{"formula": "barium ferroniobate (Ba2FeNbO6)", "sg": "#225", "xc": "LDA", "highest spin magnetic moment among all atomic sites [μB]": 3.717}
{"formula": "delafossite copper(I) chromite", "case": "at the lattice parameters of PdCrO2", "observed": "CuCrO2 (R-3m): ordered moment 2.8 μB (for Cr, give or take 0.2, the largest moment of an elliptical helix, at 5 K, by neutron diffraction, on a single crystal)", "xc": "PBE", "highest spin magnetic moment among all atomic sites [μB]": 2.832}
{"formula": "TiF3", "case": "sheet, +2% biaxial strain in its plane", "xc": "HSEsol", "highest spin magnetic moment among all atomic sites [μB]": 0.933}
{"formula": "NbFeLiO4", "sg": "#74", "case": "magnetic ordering: ferromagnetic", "xc": "r2SCAN", "highest spin magnetic moment among all atomic sites [μB]": 3.736}
{"formula": "BaMn2Bi2", "sg": "I4/mmm", "case": "+3.6% biaxial strain in the (100) plane", "observed": "unstrained BaMn2Bi2 (ThCr2Si2-type, I4/mmm): ordered moment 3.83 μB (single crystal, for Mn, 4 K, single-crystal neutron diffraction)", "xc": "PBEsol", "highest spin magnetic moment among all atomic sites [μB]": 3.766, "strain energy [meV/atom]": 15.68, "mean in-plane stress σ∥ (positive = tensile) [GPa]": 2.573}
{"formula": "RuTiPb2O6", "sg": "#25", "case": "biaxial ε∥ = +1.6%, (001) plane", "xc": "PBE", "highest spin magnetic moment among all atomic sites [μB]": 0.325, "strain energy [meV/atom]": 3.831, "mean in-plane stress σ∥ (positive = tensile) [GPa]": 2.993}
{"formula": "ZrFe2SrO6", "sg": "#155", "xc": "r2SCAN", "highest spin magnetic moment among all atomic sites [μB]": 3.955}
{"formula": "Ti2NdCsO6", "sg": "#123", "xc": "HSE03", "highest spin magnetic moment among all atomic sites [μB]": 2.837}
{"formula": "Cr6Ca2SrGe6", "sg": "#71", "xc": "PBE", "highest spin magnetic moment among all atomic sites [μB]": 2.730}
{"formula": "CaMn2As2", "sg": "P-3m1", "case": "+2% biaxial strain in the (0001) plane, other dimensions held", "xc": "rSCAN", "highest spin magnetic moment among all atomic sites [μB]": 4.090}
{"formula": "Cs2FeS2", "sg": "Ibam", "xc": "revPBE", "highest spin magnetic moment among all atomic sites [μB]": 3.357}
{"formula": "sodium chromium oxide (NaCrO2)", "sg": "#12", "case": "under uniaxial strain of +3% in the [001] direction", "xc": "PBE", "highest spin magnetic moment among all atomic sites [μB]": 2.986}
{"formula": "α-manganese monotelluride", "observed": "ordered moment 5 μB (NiAs type, for Mn)", "xc": "HSE06", "highest spin magnetic moment among all atomic sites [μB]": 4.383}
{"formula": "sodium gadolinium sulfide (NaGdS2)", "sg": "#166", "xc": "LDA", "highest spin magnetic moment among all atomic sites [μB]": 6.766}
{"formula": "NiAgNa2F6", "sg": "#14", "xc": "r2SCAN", "highest spin magnetic moment among all atomic sites [μB]": 1.730}
{"formula": "β-calcium chromite", "observed": "ordered moment 2.88 μB (for Cr, 1.5 K, neutron powder diffraction)", "xc": "PBE+U", "highest spin magnetic moment among all atomic sites [μB]": 2.950}
{"formula": "Sr2CuTeO6", "sg": "I4/m", "observed": "ordered moment 0.69 μB (for Cu, at 1.5 K, by neutron diffraction)", "xc": "PBEsol", "highest spin magnetic moment among all atomic sites [μB]": 0.590}
{"formula": "Al2FeLa3O9", "sg": "#123", "xc": "r2SCAN", "remark": "doubtful", "highest spin magnetic moment among all atomic sites [μB]": 2.184}
{"formula": "Co3MgO4", "sg": "#156", "xc": "r²SCANh", "remark": "not the ground state", "highest spin magnetic moment among all atomic sites [μB]": 2.467}
{"formula": "Cs2Li4Fe2O5", "sg": "P21/c", "xc": "PBE+U", "highest spin magnetic moment among all atomic sites [μB]": 3.630}
{"formula": "Fe2Pb3O8", "sg": "C2", "xc": "r2SCAN", "highest spin magnetic moment among all atomic sites [μB]": 3.800}
{"formula": "VTiNbO6", "sg": "Cm", "case": "+1.5% biaxial strain in the (001) plane", "xc": "r2SCAN", "highest spin magnetic moment among all atomic sites [μB]": 1.749}
{"formula": "chromous fluoride (CrF2)", "sg": "#14", "case": "biaxial ε∥ = +2.4%, (100) plane", "observed": "unstrained CrF2 (monoclinic distorted rutile, P21/c): ordered moment 3.6 μB (for Cr, neutron powder diffraction)", "xc": "PBEsol+U", "highest spin magnetic moment among all atomic sites [μB]": 3.130}
{"formula": "CeLaBr6", "sg": "#174", "xc": "PBE", "highest spin magnetic moment among all atomic sites [μB]": 0.957}
{"formula": "Cs4MgCo3F12", "sg": "Im-3m", "xc": "r2SCAN", "highest spin magnetic moment among all atomic sites [μB]": 2.780}
{"formula": "Mn3FeLi2O8", "sg": "#160", "xc": "vdW-DF-cx", "highest spin magnetic moment among all atomic sites [μB]": 3.606}
{"formula": "alpha-dimanganese trioxide", "sg": "#206", "case": "under uniaxial strain of +1.5% in the [001] direction", "observed": "unstrained Mn2O3 (Pbca): ordered moment 4.2 μB (for Mn, 2 K, neutron powder diffraction)", "xc": "PBE+U", "highest spin magnetic moment among all atomic sites [μB]": 4.006}
{"formula": "SnMn3Ni4O12", "sg": "#204", "xc": "r2SCAN", "highest spin magnetic moment among all atomic sites [μB]": 3.780}
{"formula": "2H-BaMnO3", "sg": "P63/mmc", "case": "at 3 GPa", "observed": "BaMnO3 (P63/mmc) at ambient pressure: ordered moment 1.31 μB (for Mn, 1.7 K, neutron powder diffraction)", "xc": "PBE", "remark": "not the ground state", "highest spin magnetic moment among all atomic sites [μB]": 2.793}
{"formula": "Lu3Co11B4", "sg": "P6/mmm", "xc": "PBE", "highest spin magnetic moment among all atomic sites [μB]": 1.580}
{"formula": "NiCoK3O4", "sg": "#63", "xc": "PBE+U", "highest spin magnetic moment among all atomic sites [μB]": 1.790}
{"formula": "silver chromium dioxide (AgCrO2)", "sg": "#12", "case": "biaxial ε∥ = -3%, (100) plane", "xc": "PBEsol", "highest spin magnetic moment among all atomic sites [μB]": 2.640, "strain energy [meV/atom]": 17.00, "mean in-plane stress σ∥ (positive = tensile) [GPa]": -7.707}